inverse spinel magnesium orthotitanate (space group Imma), (010) in-plane biaxial strain of +3% by MACE-MPA-0 (machine-learned potential) -> cell volume per atom 11.5 Å³ per atom
orthorhombic copper zinc germanium selenide (Cu₂ZnGeSe₄) (space group Aem2) by DFT-PBEsol -> cell volume per atom 21.5 Å³ per atom [experiment: Cu2ZnGeSe4 (I-42m): volume 21.73 Å³/atom (diffraction)]
cubic Ba₆TiO₈ (space group Fm3̄m) by SevenNet-l3i5 (machine-learned potential) -> cell volume per atom 21.0 Å³ per atom
orthorhombic ZrNiRh₂ (space group Pmmm) by PET-OMat-S (machine-learned potential) -> cell volume per atom 14.7 Å³ per atom
Ca4Al2Ge2AsP (space group Pm) by MACE-MPA-0 (machine-learned potential) -> cell volume per atom 24.4 Å³ per atom
orthorhombic UCdO₄ (space group Cmmm), uniaxially strained by +2.4% along [001] by DFT-PBEsol -> cell volume per atom 14.2 Å³ per atom [experiment: unstrained UCdO4 (Cmmm): volume 14.09 Å³/atom (diffraction)]
hcp Ga (space group P63/mmc) by r2SCAN-L -> cell volume per atom 18.3 Å³ per atom [experiment: Ga (Cmcm): volume 18.63 Å³/atom (220 K, diffraction)]
trigonal Mo₂W₂S₇Te (space group P3m1) by rev-vdW-DF2 -> cell volume per atom 18.8 Å³ per atom
rhombohedral Hf₂NbMo₃ (space group R3̄m), (0001) in-plane biaxial strain of +2% by PBEsol+D3(BJ) -> cell volume per atom 17.8 Å³ per atom
monoclinic Na₂ScSbTe₄ (space group P2/m) by rMS-RPBEl -> cell volume per atom 31.3 Å³ per atom
ZrIrAl (space group P-62m) by DFT-PBEsol -> cell volume per atom 17.1 Å³ per atom
orthorhombic GeSi₄ (space group Imm2) by DFT (r2SCAN) -> cell volume per atom 20.6 Å³ per atom